DFT results

| compound | symmetry | system | observed | method | remark | result |
|---|---|---|---|---|---|---|
| LaYSc2O6 | #121 | - | - | MACE-MPA-0 (machine-learned potential) | without LO-TO splitting | highest zone-center phonon frequency 746 cm-1 |
| ordered Sr0.5Ca0.5MgH4 | #164 | - | - | LDA | doubtful | hole mass (harmonic mean over directions) 1.415 m_e |
| L21 Ni2MnSn | - | - | formation enthalpy = -119 kJ/mol (give or take 0.03, by high-temperature direct reaction calorimetry) | GGA-PBEsol | - | formation energy -0.2 eV/atom |
| Ag6ZnSn | #25 | - | - | PET-MAD-S 1.6 (machine-learned potential) | - | shear modulus (Hill average) 22.96 GPa; Young's modulus (Hill average) 62.83 GPa; Poisson's ratio (Hill average) 0.368; longitudinal speed of sound in a polycrystal 3.357 km/s; transverse speed of sound in a polycrystal 1.534 km/s; elastic Debye temperature 197.6 K |
| TaO2F | #123 | +1.5% uniaxial strain along [110], other dimensions held | unstrained TaO2F (Pm-3m): optical gap = 4.1 eV (powder, diffuse reflectance) | GW (G0W0@PBE) | - | calculated smallest direct gap 3.798 eV |
| TiTaS4 | #164 | - | - | MACE-MPA-0 (machine-learned potential) | doubtful: it includes the strain energy of another functional's geometry | formation energy -1.1 eV/atom |
| RuRhAl2 | #123 | -1% uniaxial strain along [110] | - | PW91 | - | density of states within about 0.2 eV of the Fermi level 0.425 states/eV per atom; mean Fermi velocity 5.287 10⁵ m/s |
| ordered Hf0.75Zr0.25S2 | #111 | - | - | r²SCAN | - | formation energy -1.6 eV/atom |
| Ge3Si3N8 | C2 | +0.8% biaxial strain in the (001) plane | - | GGA-PBEsol | - | longest distance from N to its first shell of neighbours 1.871 Å; strain normal to the (001) plane -0.476 % |
| MgSnO3 | Pm-3m | - | - | GGA-PBE | - | lowest optical phonon at the zone centre (negative if imaginary) -250.3 cm⁻¹ |
| TiNbH4 | #166 | - | - | PET-OMat-S (machine-learned potential) | without LO-TO splitting | highest zone-center phonon frequency 1327 cm-1 |
| Sn4Se3STe4 | - | sheet, +1% biaxial strain in its plane | - | GGA-PBE | doubtful | work function 5.6 eV |
| HfSnSe4 | - | atomically thin sheet, -2% uniaxial strain along a shortest lattice vector | - | LDA | - | density of states within about 0.2 eV of the Fermi level 0.190 states/eV per atom |
| TiSiC2 | #160 | - | - | GGA-PBEsol | - | formation energy -0.1 eV/atom |
| ordered Hf0.75Zr0.25O2 | #38 | -1.5% biaxial strain in the (010) plane | - | GGA-PBEsol | - | longest distance from Hf to its first shell of neighbours 2.076 Å; strain normal to the (010) plane 1.211 % |
| TaCr3Si4 | #146 | +1% uniaxial strain along [0001] | - | PET-OMat-S (machine-learned potential) | - | energy relative to the unstrained cell 1.141 meV/atom; uniaxial stress, positive in tension 2.691 GPa |